Computed values

- zirconium tritelluride (ZrTe3) (P21/m): r2SCAN+D3(BJ) lattice constant a 5.892 Å, lattice constant b 3.944 Å, lattice constant c 10.22 Å, density 6.691 g/cm³, mean distance to the nearest neighbour 2.887 Å, mean distance from Zr to its 8 nearest neighbours 3.010 Å; vs lab value: a = 5.89, b = 3.93, c = 10.09 Å (monoclinic ZrTe3 chain structure, on the paper's own axes), density 6970 kg/m³, or 6.97 g/cm³
- Y2IrSi2 (C2/m), Ir-site Mn, substitution level 1/6: r2SCAN lattice constant a 10.60 Å, lattice constant b 4.202 Å, lattice constant c 10.04 Å, mean distance from the doped site to its 4 nearest neighbours 2.380 Å, change in volume per atom -0.328 %